First-principles data

Calculations on ZnMnSr₂O₂Se₂ (Cm, #8) with r²SCAN+rVV10 yield a calculated band gap of 1.90 eV.
With RS-DDH, we obtain for SrS (P6₃/mmc, #194) a calculated band gap of 4.19 eV. Experiment gives SrS (Fm-3m) a band gap of 4.1 eV.
Calculations on Mg3S2Se (Immm) with PBE0-1/3 yield a calculated band gap of 4.51 eV.
With r2SCAN meta-GGA, we obtain for B2 GaCo (applied [001]–[110] shear of +6.75%) a calculated band gap of 0.00 eV.
Calculations on K3RbGe2As4 (Cm) with HSE06 hybrid DFT yield a calculated band gap of 1.59 eV.
Calculations on CdSiF₆ (Fm-3m, #225) with DD-r²SCANH yield a calculated band gap of 12.16 eV.
With PBEsol+DMFT, we obtain for Cu₈Cr (I4/mmm, #139) a calculated band gap of 0.00 eV.
Calculations on Ti₃SO₅ (P31m, #157) with HSE06+D3 yield a calculated band gap of 3.42 eV.
With DD-r²SCANH, we obtain for Ga3P2As (I-4m2) (-2% biaxial strain in the (001) plane) a calculated band gap of 1.93 eV.
With DD-r²SCANH, we obtain for Zr₂HfS₆ (R-3, #148) a calculated band gap of 1.93 eV.
With HSE06 hybrid DFT, we obtain for WV₄Hf (F-43m, #216) a calculated band gap of 0.00 eV.
Calculations on ThNa₂As₂ (P-3m1, #164) with mBJ yield a calculated band gap of 1.81 eV.